Computed values

Crystal & Space group & System & Theory & Remark & Result & experiment \\
\hline
MgHfAs₂ & I-42d, tetragonal & - & PET-OMat-S (machine-learned potential) & without LO-TO splitting & highest optical phonon frequency at Γ 241 cm⁻¹ & - \\
Mg₄HfSnSi₂N₈ & P1, triclinic & on the lattice of Mg4SnGeSi2N8 & revTPSS & - & calculated direct band gap 3.040 eV & - \\
HfVN₂ & R-3m, rhombohedral & - & PET-OMAD-S (machine-learned potential) & - & B_0 260 GPa & - \\
ordered Mg₀.₅Zn₀.₅O & Cm, monoclinic & P3m1 order & SevenNet-0 (machine-learned potential) & - & energy relative to the Pm ordering -3.151 meV/atom & - \\
Au₂AgBi & P-6m2, hexagonal & on the lattice of Au2AgSn & WC & - & average DOS within approximately ±0.2 eV of the Fermi level 0.392 states/eV per atom; average band velocity magnitude at E_F 8.811 10⁵ m/s & - \\
In₂AlNAs₂ & Cm, monoclinic & - & PET-OMAD-S (machine-learned potential) & - & mean atomic volume 21.3 Å3/atom & - \\
lithium iron arsenide & P4/nmm, tetragonal & spins alternating (100) planes & PBE & - & mean atomic volume 14.6 Å3/atom & LiFeAs (P4/nmm): volume 14.94 Å³/atom (100 K, diffraction) \\
Nb₂S₅ & I4/mmm, tetragonal & at 6 GPa & r2SCAN & - & average DOS within approximately ±0.2 eV of the Fermi level 0.342 states/eV per atom & - \\
Y4Te2Se & R-3m & - & PET-MAD-S 1.6 (machine-learned potential) & - & mean atomic volume 29.2 Å3/atom & - \\
ordered MoS₁.₅Se₀.₅ & P2₁/m, monoclinic & - & r2SCAN+D3(BJ) & - & mean atomic volume 18.6 Å3/atom & - \\
Li₂CoCl₄ & Cmmm, orthorhombic & -4.5% biaxial strain in the (001) plane & PBE & - & maximum first-shell Co–neighbour separation r_max 2.467 angstrom; strain along the (001) plane normal 2.300 % & - \\
RbHg₂AsSe & I-4m2, tetragonal & - & PET-OMAD-S+D3(BJ) (machine-learned potential) & without LO-TO splitting & highest optical phonon frequency at Γ 201 cm⁻¹ & - \\